DFT results

DFT (PBE) run on fcc La (space group Fm-3m), -1% biaxial strain in the (001) plane finished: density of states within about 0.2 eV of the Fermi energy = 1.927 states/eV per atom, average electron speed at the Fermi level = 4.120 10⁵ m/s, direction-averaged Drude plasma frequency = 5.405 eV, in-plane Drude plasma frequency = 5.393 eV, c-axis unscreened plasma energy = 5.430 eV, ρ × λ (directional average) = 7.723 10⁻¹⁶ Ω m²
revPBE run on IrSn (space group P6_3/mmc), in the unit cell of AuSn finished: density of states within about 0.2 eV of the Fermi energy = 0.876 states/eV per atom, average electron speed at the Fermi level = 3.884 10⁵ m/s, maximum spin magnetic moment on a single atom = 0.000 Bohr magnetons
DFT (PBE) run on B1 scandium monoantimonide finished: density of states within about 0.2 eV of the Fermi energy = 0.182 states/eV per atom, average electron speed at the Fermi level = 6.661 10⁵ m/s, direction-averaged Drude plasma frequency = 2.857 eV, ρ × λ (directional average) = 40.88 10⁻¹⁶ Ω m²
DFT (r2SCAN) run on zirconium monocarbide (space group Fm-3m), in the unit cell of TiC finished: density of states within about 0.2 eV of the Fermi energy = 0.112 states/eV per atom, direction-averaged Drude plasma frequency = 3.742 eV, ρ × λ (directional average) = 25.88 10⁻¹⁶ Ω m²
SCAN run on MoZrTiN3 (space group I4mm) finished: density of states within about 0.2 eV of the Fermi energy = 0.450 states/eV per atom
optB88-vdW run on Ga (space group Cmce) finished: density of states within about 0.2 eV of the Fermi energy = 0.227 states/eV per atom, average electron speed at the Fermi level = 7.547 10⁵ m/s
DFT (PBEsol) run on TiCuAl2 (space group P4/mmm) finished: density of states within about 0.2 eV of the Fermi energy = 0.455 states/eV per atom, average electron speed at the Fermi level = 4.613 10⁵ m/s, Voigt–Reuss–Hill shear modulus = 81.29 GPa, Young's modulus E in the Hill approximation = 200.8 GPa, c11 = 214.3 GPa, c12 = 79.57 GPa
DFT-LDA run on β-MgPd3 (space group Pm-3m) finished: density of states within about 0.2 eV of the Fermi energy = 0.976 states/eV per atom
DFT (PBEsol) run on LiNi2Si (space group Fm-3m) finished: density of states within about 0.2 eV of the Fermi energy = 0.569 states/eV per atom, average electron speed at the Fermi level = 5.191 10⁵ m/s, Voigt–Reuss–Hill shear modulus = 69.68 GPa, Young's modulus E in the Hill approximation = 183.2 GPa, c11 = 202.4 GPa, c12 = 145.9 GPa
DFT (PBEsol) run on ZrSb (space group Fm-3m) finished: density of states within about 0.2 eV of the Fermi energy = 0.638 states/eV per atom, average electron speed at the Fermi level = 6.049 10⁵ m/s, Voigt–Reuss–Hill shear modulus = 40.77 GPa, Young's modulus E in the Hill approximation = 107.7 GPa, c11 = 255.2 GPa, c12 = 23.01 GPa
DFT (PBEsol) run on Ti2TaAl5 (space group P4/mmm) finished: density of states within about 0.2 eV of the Fermi energy = 0.501 states/eV per atom, Voigt–Reuss–Hill shear modulus = 82.64 GPa, Young's modulus E in the Hill approximation = 203.0 GPa, c11 = 196.8 GPa, c12 = 112.8 GPa, c13 = 70.59 GPa
DFT (PBEsol) run on CaCuP (space group P6_3/mmc) (remark: doubtful) finished: density of states within about 0.2 eV of the Fermi energy = 0.108 states/eV per atom
DFT (r2SCAN) run on B1 hafnium mononitride finished: density of states within about 0.2 eV of the Fermi energy = 0.296 states/eV per atom, average electron speed at the Fermi level = 11.13 10⁵ m/s
DFT-LDA run on L12 ScPt3 (space group Pm-3m) finished: density of states within about 0.2 eV of the Fermi energy = 0.657 states/eV per atom, average electron speed at the Fermi level = 4.018 10⁵ m/s
DFT (r2SCAN) run on α-tungsten monocarbide finished: density of states within about 0.2 eV of the Fermi energy = 0.129 states/eV per atom, direction-averaged Drude plasma frequency = 3.155 eV, in-plane Drude plasma frequency = 3.183 eV, c-axis unscreened plasma energy = 3.098 eV, ρ × λ (directional average) = 27.70 10⁻¹⁶ Ω m², (ρλ)_ab = 26.15 10⁻¹⁶ Ω m²
DFT (r2SCAN) run on fcc calcium metal finished: density of states within about 0.2 eV of the Fermi energy = 1.163 states/eV per atom, average electron speed at the Fermi level = 4.495 10⁵ m/s, Voigt–Reuss–Hill shear modulus = 8.96 GPa, Young's modulus E in the Hill approximation = 23.04 GPa, c11 = 22.51 GPa, c12 = 15.71 GPa; vs measured: shear modulus 7.38 GPa (348 K), Young's modulus 19.61 GPa (298 K), C11 28 GPa, C12 16 GPa (single crystal)
DFT (r2SCAN) run on TiTaC2 (space group P4/mmm) finished: density of states within about 0.2 eV of the Fermi energy = 0.283 states/eV per atom, average electron speed at the Fermi level = 7.346 10⁵ m/s
DFT (PBEsol) run on β-MoB2 (space group R-3m), +1% biaxial strain in the (0001) plane finished: density of states within about 0.2 eV of the Fermi energy = 0.308 states/eV per atom, direction-averaged Drude plasma frequency = 6.106 eV, in-plane Drude plasma frequency = 5.429 eV, c-axis unscreened plasma energy = 7.274 eV, ρ × λ (directional average) = 9.060 10⁻¹⁶ Ω m², (ρλ)_ab = 10.70 10⁻¹⁶ Ω m²
DFT (PBEsol) run on B2 BePd finished: density of states within about 0.2 eV of the Fermi energy = 0.401 states/eV per atom, average electron speed at the Fermi level = 6.019 10⁵ m/s, Voigt–Reuss–Hill shear modulus = 71.92 GPa, Young's modulus E in the Hill approximation = 191.9 GPa, c11 = 262.3 GPa, c12 = 157.6 GPa
DFT (PBEsol) run on TiMo3 (space group Cmmm) finished: density of states within about 0.2 eV of the Fermi energy = 0.873 states/eV per atom, average electron speed at the Fermi level = 4.550 10⁵ m/s, Voigt–Reuss–Hill shear modulus = 93.54 GPa, Young's modulus E in the Hill approximation = 247.2 GPa, direction-averaged Drude plasma frequency = 6.657 eV, ρ × λ (directional average) = 6.759 10⁻¹⁶ Ω m²
MS2 run on HfC2 (space group P6/mmm), in the unit cell of HfB2 finished: density of states within about 0.2 eV of the Fermi energy = 0.297 states/eV per atom, average electron speed at the Fermi level = 8.384 10⁵ m/s
optB86b-vdW run on NaTl-type LiGa (remark: doubtful) finished: density of states within about 0.2 eV of the Fermi energy = 0.129 states/eV per atom
DFT (r2SCAN) run on Ba3Al2Si2 (space group Immm) finished: density of states within about 0.2 eV of the Fermi energy = 0.408 states/eV per atom
DFT-LDA run on Ag (space group Fm-3m), +1.5% biaxial strain in the (001) plane finished: density of states within about 0.2 eV of the Fermi energy = 0.252 states/eV per atom, average electron speed at the Fermi level = 14.71 10⁵ m/s, direction-averaged Drude plasma frequency = 9.415 eV, in-plane Drude plasma frequency = 9.422 eV, c-axis unscreened plasma energy = 9.400 eV, ρ × λ (directional average) = 8.252 10⁻¹⁶ Ω m²; vs measured: unstrained Ag (Fm-3m): plasma energy 9.1 eV (300 K, infrared Drude fit), plasma energy 9.2 eV (Drude plasma energy), plasma energy 9.01 eV (Drude fit by eye to infrared optical constants)